First-principles data

We ran HSE06+BSE on tetragonal LuScTa2O8 [I-4m2, #119] (remark: doubtful) and found that its lowest direct exciton binding energy is 0.536 eV, its energy of the lowest optically active exciton is 5.213 eV and its n_BSE(589 nm) is 2.096.

When orthorhombic IrRuSi2 [Pmn21, #31] is calculated with optB88-vdW, the average DOS within approximately ±0.2 eV of the Fermi level is 0.319 states/eV per atom.

When tetragonal NiAu2Si [I-4m2, #119] is calculated with PBEsol, the formation energy from the elements is 0.0 eV per atom.

When WTi2VC4 [Pmm2] is calculated with PBEsol (remark: without LO-TO splitting), the top zone-centre optical mode is 720 cm^-1.

We ran MS-B86bl on WC-type MoN and found that its average DOS within approximately ±0.2 eV of the Fermi level is 0.533 states/eV per atom and its mean Fermi speed is 6.509 10⁵ m/s.

We ran SCAN on rhombohedral NiSiO3 [R-3, #148] (-1.5% uniaxial deformation along [0001]) and found that its total magnetic moment per atom is 0.4 Bohr magnetons per atom.

We ran PET-OMat-S (machine-learned potential) on monoclinic Fe9Ge [C2/m, #12] and found that its formation energy from the elements is 0.0 eV per atom.

When monoclinic VCdBr4 [C2/m, #12] is calculated with HSE06+D3(BJ), the total magnetic moment per atom is 0.5 Bohr magnetons per atom.

When Ba3SrHf4O12 [Amm2] (+2.4% biaxial strain in the (001) plane) is calculated with PBEsol, the lowest q = 0 optical phonon frequency ν_opt (minus sign if imaginary) is -48.75 cm^-1, the average ε∞ is 4.683 and the long-wavelength index of refraction (isotropic average) is 2.164.

When GdVO4 [P4/nbm] is calculated with HSE06, the average volume per atom is 12 A^3/atom. Experiment gives GdVO4 (I41/amd) a volume of 13.86 Å³/atom (293 K, diffraction).

When TiTa4Mo [C2/m] is calculated with HSE06, the bulk modulus B is 194 GPa.

We ran SevenNet-0+D3(BJ) (machine-learned potential) on Li2SiF6 [P-31m] and found that its elastic constant C44 is 50.10 GPa, its νH is 0.202, its polycrystalline longitudinal sound velocity is 6.444 km/s, its transverse sound velocity vt of the polycrystalline aggregate is 3.937 km/s and its elastic-constant Debye temperature TD is 620.7 K.